Simulation summary

[mBEEF] rhombohedral Lu2TeH4 [R-3m] (remark: doubtful: the cell isn't fully relaxed): calculated Eg^dir = 1.695 eV
[evGW0@r2SCAN] MgAl2Se4 [Fd-3m]: calculated Eg^dir = 3.045 eV
[SCAN0] rhombohedral Al2B3N5 [R3m], 20 GPa: calculated Eg^dir = 6.208 eV
[GGA-PBEsol] monoclinic HfLi2Sr2Se5 [C2/m]: calculated Eg^dir = 0.847 eV
[GW (G₀W₀@HSE06)] LiLa2CuO2S2 [P-4m2], -1.6% biaxial strain in the (100) plane: calculated Eg^dir = 3.474 eV
[r²SCAN] tetragonal ordered Cs1.5Rb0.5S [P-4m2], 0.5 GPa: calculated Eg^dir = 2.368 eV
[DFT-LDA] tetragonal AlZn2NaO4 [I-42m]: calculated Eg^dir = 2.326 eV
[HSE] monoclinic RbHS [P21/m], ε_biax = +1.5% in the (010) plane: calculated Eg^dir = 4.191 eV
[r²SCAN] trigonal Zn3MgSe2Te2 [P3m1], with the lattice vectors of CdZn3Se2Te2: calculated Eg^dir = 0.946 eV
[GW (G₀W₀@PBE)] AlAs, 4.5 GPa: calculated Eg^dir = 3.443 eV [experimental value: AlAs (F-43m) at ambient pressure: smallest direct gap 2.9 eV (300 K)]
[HSE] wurtzite ZnSe: calculated Eg^dir = 2.472 eV [experimental value: band gap 2.8 eV (wurtzite, 300 K, direct)]
[GW (G₀W₀@r2SCAN)] orthorhombic ordered AlP0.25As0.75 [Pmm2], -3% strain applied along the [001] axis: calculated Eg^dir = 1.996 eV
[HSE] β-Mg3As2 [P-3m1]: calculated Eg^dir = 1.729 eV [experimental value: Mg3As2 (cubic, Ia-3): band gap 2.6 eV]
[rVV10] tetragonal OsO4 [I-42m], 4 GPa: calculated Eg^dir = 3.025 eV
[LAK] tetragonal AlGa2N3 [I-4m2], +0.8% strain applied along the [110] axis: calculated Eg^dir = 3.112 eV [experimental value: AlGa2N3 (alloy, P63mc): band gap 4.09 eV (film, photoluminescence peak)]
[DSH] rhombohedral Sn3SeS5 [R3]: calculated Eg^dir = 2.558 eV